First-principles data

Q: What does DFT-PBEsol give for a sheet of MoNbS₄ (+4% biaxial strain in its plane)?
A: The density of states within about 0.2 eV of the Fermi level is 0.447 states/eV per atom, the energy relative to the unstrained cell is 43.30 meV/atom and the mean in-plane stress, positive in tension is 5.448 N/m.

Task: estimate the DFT-r2SCAN result for MnP-type PdGe (-3.6% biaxial strain in the (001) plane).
Answer: volume 15.7 Å³/atom
Experimentally, unstrained PdGe (Pnma) has a volume of 15.75 Å³/atom (diffraction).

Task: estimate the PET-OMAD-S (machine-learned potential) result for InAl7N2P6 (Pmm2) (+2.4% uniaxial strain along [010]).
Answer: volume 18.1 Å³/atom

Q: What does DFT-r2SCAN give for Bi₂CN₂O₂ (P3̄m1) (+2.4% biaxial strain in the (10-10) plane)?
A: The energy relative to the unstrained cell is 7.836 meV/atom and the mean in-plane stress, positive in tension is 3.457 GPa.

Task: estimate the HSE03 result for TiSi₂C₃ (P3m1) (at 6 GPa).
Answer: calculated band gap 1.47 eV

Task: estimate the HSE12s+SOC result for GaGeBi2 (Fm-3m) (remark: doubtful).
Answer: density of states within about 0.2 eV of the Fermi level 0.478 states/eV per atom and mean Fermi velocity 9.494 10⁵ m/s

Task: estimate the HSE12s result for Ni3Se4 (C2/m) (on the lattice of Pd3Se4).
Answer: calculated band gap 0.00 eV
When unstrained Ni3Se4 (C2/m) is measured, the band gap is 0 eV (metallic, no gap).

Q: What does DFT-r2SCAN give for ordered Zr₅Cu₂In₀.₅Ga₀.₅ (Cmmm) (at 5 GPa)?
A: The calculated band gap is 0.00 eV.

Q: What does DFT-HSE06 give for Hf₂TiS₂Se₄ (P3m1) (at 0.5 GPa)?
A: The calculated smallest direct gap is 0.733 eV.

Q: What does r2SCAN+SOC give for ordered TaSb₀.₅As₀.₂₅P₀.₂₅ (P3̄m1)?
A: The density of states within about 0.2 eV of the Fermi level is 0.472 states/eV per atom.

Task: estimate the rev-vdW-DF2 result for LiO₂I (P4₂/ncm).
Answer: calculated smallest direct gap 0.778 eV

Q: What does DFT-r2SCAN give for Ga₂Rb₂As₂O (C2/m)?
A: The volume is 24.5 Å³/atom.